In experiments on unstrained TaS2 (P63/mmc), the volume is 19.18 Å³/atom (diffraction). optB88-vdW gives 2H-TaS2 (+2.4% [1-100] uniaxial strain) a volume of 20 Å³ per atom.
rMS-RPBEl gives Sc3TiPd4 in I4/mmm, #139 (biaxially strained by +1% in the (001) plane) a density of states within about 0.2 eV of the Fermi level of 0.832 states/eV per atom.
DFT (r2SCAN) predicts that Ca3CuN2O in P4/mmm, #123 has an energy of formation of -1.4 eV per atom.
PET-OMAD-S (machine-learned potential) gives Ga2Al2N3As in Cm, #8 an energy of formation of -0.6 eV per atom.
hybrid DFT (HSE06) gives Ba3MgTa2S9 in P-3m1, #164 a density of 5.101 g/cm³, a mean distance to the nearest neighbour of 2.600 Å, a lattice constant a of 6.917 Å, a lattice constant c of 8.537 Å and a mean distance from the S site to its 2 nearest neighbours of 2.454 Å.
HSE06+D3 gives Hf3Br2Cl4 in P3m1 (-2.25% biaxial strain in the (0001) plane) a lattice constant a of 3.280 Å, a lattice constant c of 20.89 Å, a density of 7.145 g/cm³, a mean distance to the nearest neighbour of 2.595 Å, a shortest distance from Br to its first shell of neighbours of 2.676 Å and a longest distance from Br to its first shell of neighbours of 2.676 Å.
hybrid DFT (HSE06) gives BaScAuSe3 in P21/m a computed smallest direct gap of 0.926 eV.
PBEsol+D3 gives KPbF3 in Pm-3m, #221 a volume of 21 Å³ per atom.
DFT-PBEsol gives ZnSnSe in R3m, #160 an energy of formation of 0.2 eV per atom.
DFT-PBEsol gives GaB5P6 in P3m1, #156 (biaxially strained by +3% in the (10-10) plane) a volume of 13 Å³ per atom.
rVV10 gives FeI3 in P-31m, #162 (remark: doubtful) a volume of 32 Å³ per atom.
MACE-MPA-0 (machine-learned potential) gives Pt2IrNiSi4 in Pm, #6 a shear modulus (Hill average) of 82.21 GPa, a Young's modulus (Hill average) of 215.6 GPa, a Poisson's ratio (Hill average) of 0.311, a longitudinal speed of sound in a polycrystal of 5.240 km/s, a transverse speed of sound in a polycrystal of 2.744 km/s and an elastic Debye temperature of 376.3 K.
MEAM (force field) gives TiPd2 in I4/mmm, #139 (pressurized to 5 GPa) a volume of 15 Å³ per atom.
DFT-PBEsol gives MoN in Pnma, #62 a density of states within about 0.4 eV of the Fermi level of 0.418 states/eV per atom.
rVV10 predicts that C5H5BO4 in P21/c (+2.4% biaxial strain in the (001) plane) has a hole mass (harmonic mean over directions) of 2.548 m_e, an energy relative to the unstrained cell of 1.139 meV/atom and a mean in-plane stress, positive in tension of 0.733 GPa.
PET-OMat-S (machine-learned potential) gives Sc2IrNi2Pt in C2/c, #15 (strained +3.38% in shear between [001] and [010]) an energy relative to the unstrained cell of 4.107 meV/atom and a shear stress of 2.501 GPa.